DFT results

Task: estimate the HSE06 result for CuSnAsTe [#160].
Answer: V/N 27 Å³ per atom

Q: What does PBEsol give for La2OS2 [#72]?
A: The V/N is 22 Å³ per atom.

Q: What does r²SCAN+SOC give for AuCuF6 [#148]?
A: The V/N is 14 Å³ per atom.

Q: What does HSE06 give for V7Cr [#139]?
A: The V/N is 13 Å³ per atom.

Q: What does PBEsol give for ordered Zn0.25Mg0.75Se0.25Te0.75 [#25]?
A: The V/N is 30 Å³ per atom.

Q: What does PBEsol give for Ti3RuAg4 [#123]?
A: The V/N is 16 Å³ per atom.

Q: What does r2SCAN give for Mo2Si [#189]?
A: The V/N is 15 Å³ per atom.

Task: estimate the PBEsol result for MgGa2PbN4 [#25].
Answer: V/N 13 Å³ per atom

Task: estimate the r2SCAN result for ordered Na0.5Li0.5CaSb0.25As0.25P0.5 [#6].
Answer: V/N 26 Å³ per atom

Task: estimate the r2SCAN result for ZrSc7As4 [#121].
Answer: V/N 20 Å³ per atom

Task: estimate the r2SCAN result for ZnSiAsP [#24].
Answer: V/N 20 Å³ per atom

Q: What does HSE06 give for La2AlSi [#38]?
A: The V/N is 28 Å³ per atom.

Q: What does r2SCAN give for NbMo5PtAg [#25]?
A: The V/N is 16 Å³ per atom.

Task: estimate the PET-MAD-S 1.6 (machine-learned potential) result for Rb2InScS4 [P-3m1].
Answer: V/N 25 Å³ per atom

Task: estimate the PBEsol result for RbYIn2F6 [#146] (P = 1.5 GPa).
Answer: V/N 19 Å³ per atom

Q: What does TM give for ZnVN2 [#166]?
A: The V/N is 9 Å³ per atom.

Task: estimate the vdW-DF2 result for W4TiC5 [#38].
Answer: V/N 11 Å³ per atom

Task: estimate the PBEsol result for Y2ZnAlC [#123].
Answer: V/N 19 Å³ per atom

Task: estimate the WC result for tungstia (WO3) [#57] (-1.5% [100] uniaxial strain).
Answer: V/N 14 Å³ per atom
Measurements on unstrained WO3 (P21/c) find a volume of 13.22 Å³/atom (diffraction).

Task: estimate the PET-MAD-S 1.6 (machine-learned potential) result for ZrRhSb [#216] (+0.5% isotropic strain within the (110) plane).
Answer: V/N 21 Å³ per atom

Q: What does r²SCAN+SOC give for ordered Ta0.5Nb0.5Mo4 [#65] (+2% isotropic strain within the (001) plane)?
A: The V/N is 16 Å³ per atom.

Task: estimate the PBEsol result for CaCoMnGe2 [#119].
Answer: V/N 16 Å³ per atom

Task: estimate the PBEsol result for La2AuCu [#225].
Answer: V/N 25 Å³ per atom

Q: What does PET-OMAD-S (machine-learned potential) give for Cs4ZnSb2 [R-3m]?
A: The V/N is 50 Å³ per atom.

Task: estimate the rVV10 result for CaZnAsI [#166].
Answer: V/N 28 Å³ per atom

Q: What does MACE-MPA-0 (machine-learned potential) give for Ti2PdCu [#123] (remark: doubtful: it relaxed to a cell whose proportions differ from the given one's by over 8%)?
A: The V/N is 15 Å³ per atom.

Q: What does rigid-ion Morse (force field) give for MgZn5O6 [P-3m1] (at 12 GPa)?
A: The V/N is 9 Å³ per atom.

Task: estimate the r²SCAN+rVV10 result for CoPt3O6 [Cmmm] (at 4 GPa) (remark: not the ground state).
Answer: V/N 11 Å³ per atom

Q: What does SevenNet-0 (machine-learned potential) give for KTl2TaO4 [#8] (-1.5% isotropic strain within the (001) plane)?
A: The V/N is 22 Å³ per atom.

Task: estimate the r²SCAN+D3(BJ) result for Sr3OS2 [#164].
Answer: V/N 23 Å³ per atom

Task: estimate the HISS result for Y2C3N6 [C2/m] (-4.5% biaxial strain in the (001) plane).
Answer: V/N 12 Å³ per atom

Task: estimate the HSE06 result for Rb2HfF6 [Fm-3m].
Answer: V/N 20 Å³ per atom
Measurements on Rb2HfF6 (P-3m1) find a volume of 17.43 Å³/atom (diffraction).